Computed values

## rhombohedral Ge₅Se₇Sn₂ (space group R3̄m, No. 166), +1.5% biaxial strain in the (0001) plane
MACE-MPA-0 (machine-learned potential) results
average volume per atom: 24.3 Å^3/atom

## hexagonal Ga₄SSe₃ (space group P6₃mc, No. 186)
rev-vdW-DF2 results
average volume per atom: 24.2 Å^3/atom

## tetragonal NiPt₃ (space group P4/mmm, No. 123)
DFT-r2SCAN results
average volume per atom: 14.3 Å^3/atom

## rhombohedral Mn₂O₆TiZn (space group R3, No. 146), -1.5% biaxial strain in the (0001) plane
r2SCAN+rVV10 results
average volume per atom: 9.9 Å^3/atom

## monoclinic Ag₂Al₂S₃Te (space group C2, No. 5), -0.8% uniaxial strain along [001]
PET-MAD-S 1.6 (machine-learned potential) results
average volume per atom: 23.3 Å^3/atom

## tetragonal Cu₂GaTe₄Zn (space group I4̄, No. 82), -0.5% uniaxial strain along [100]
DFT-PBEsol results
average volume per atom: 26.2 Å^3/atom

## rhombohedral B₂BiCaO₇Sb (space group R3, No. 146)
DFT-HSE06 results
average volume per atom: 12.6 Å^3/atom

## tetragonal GaPd₆Te (space group P4/mmm, No. 123)
DFT (LDA) results
average volume per atom: 14.9 Å^3/atom

## tetragonal B₂CdO₄ (space group I4/m, No. 87)
MACE-MPA-0 (machine-learned potential) results
average volume per atom: 11.0 Å^3/atom

## RuSn2 (space group Fm-3m)
DFT-PBEsol results
average volume per atom: 21.0 Å^3/atom
experiment: RuSn2 (I4/mcm): volume = 19.37 Å³/atom (diffraction)

## orthorhombic Br₃CsPb, -1.5% biaxial strain in the (010) plane
DFT-PBEsol results
average volume per atom: 36.1 Å^3/atom
experiment: unstrained Br3CsPb (Pnma): volume = 39.83 Å³/atom (diffraction)

## hexagonal CuSb₃Sr₂Zn₂ (space group P6₃/mmc, No. 194)
DFT-PBEsol results
average volume per atom: 26.0 Å^3/atom

## YFeIrSi2 (space group I-4m2), +2% biaxial strain in the (001) plane
HISS+SOC results
average volume per atom: 15.8 Å^3/atom

## monoclinic Co₂Ni₄Pd₃ (space group C2/m, No. 12)
EAM (force field) results
average volume per atom: 12.5 Å^3/atom

## InAl2BN4 (space group Cm)
MACE-MPA-0 (machine-learned potential) results
average volume per atom: 10.7 Å^3/atom

## tetragonal KNi₂Se₂ (space group I4/mmm, No. 139)
DFT-r2SCAN results
average volume per atom: 19.9 Å^3/atom
experiment: volume = 20.49 Å³/atom (diffraction)

## monoclinic Ba₂InTe₄ (space group P2₁/m, No. 11), +2% biaxial strain in the (001) plane
PET-OMAD-S (machine-learned potential) results
average volume per atom: 37.3 Å^3/atom

## ScNi4Cu (space group F-43m)
OFR2 results
average volume per atom: 12.1 Å^3/atom

## Sn4Pb2STe5 (space group P3m1), -1.5% uniaxial strain along [11-20]
mBEEF results
average volume per atom: 31.8 Å^3/atom

## rhombohedral CrF₆Mo (space group R3̄, No. 148)
PET-OMat-S (machine-learned potential) results
average volume per atom: 14.2 Å^3/atom

## trigonal Ni₂Si₆Ti (space group P3̄m1, No. 164), -2% biaxial strain in the (0001) plane
DFT-PBEsol results
average volume per atom: 13.6 Å^3/atom

## hexagonal Cd₃Ga₃Ge₂Pt (space group P6̄2m, No. 189), at 6 GPa
DFT-PBEsol results
average volume per atom: 17.5 Å^3/atom

## C12H24MnN6O2S4 (space group P21/c), at 4 GPa
r2SCAN+D3(BJ) results
average volume per atom: 8.7 Å^3/atom
experiment: C12H24MnN6O2S4 (P21/c) at ambient pressure: volume = 10.80 Å³/atom (200 K, diffraction)

## trigonal Ag₂LiSb₂Yb (space group P3̄m1, No. 164), -3% biaxial strain in the (0001) plane
SevenNet-l3i5 (machine-learned potential) results
average volume per atom: 22.3 Å^3/atom

## Cu2HfSe3 (space group C2/m)
PET-OMat-S (machine-learned potential) results
average volume per atom: 21.2 Å^3/atom

## tetragonal Au₂Cu₂La (space group I4/mmm, No. 139)
DFT-r2SCAN results
average volume per atom: 19.8 Å^3/atom

## C2H4O2SSe (space group Pc), at 4.5 GPa
PET-OMat-S+D3(BJ) (machine-learned potential) results
average volume per atom: 9.7 Å^3/atom
experiment: C2H4O2SSe (Pc) at ambient pressure: volume = 11.87 Å³/atom (173 K, diffraction)

## orthorhombic GePb₃S₄ (space group Pmn2₁, No. 31)
PET-MAD-S 1.6 (machine-learned potential) results
average volume per atom: 26.0 Å^3/atom

## orthorhombic CoScZn (space group Imma, No. 74), -1% biaxial strain in the (100) plane
DFT-PBEsol results
average volume per atom: 14.2 Å^3/atom

## Co5Ni3Pt2 (space group Amm2)
DFT-PBEsol results
average volume per atom: 11.5 Å^3/atom

## hexagonal Cl₂ILi (space group P6₃/mmc, No. 194), at 2 GPa
rSCAN results
average volume per atom: 25.0 Å^3/atom

## cubic CMg₂ (space group Fm3̄m, No. 225), -1% uniaxial strain along [111]
PET-OMat-S (machine-learned potential) results
average volume per atom: 13.5 Å^3/atom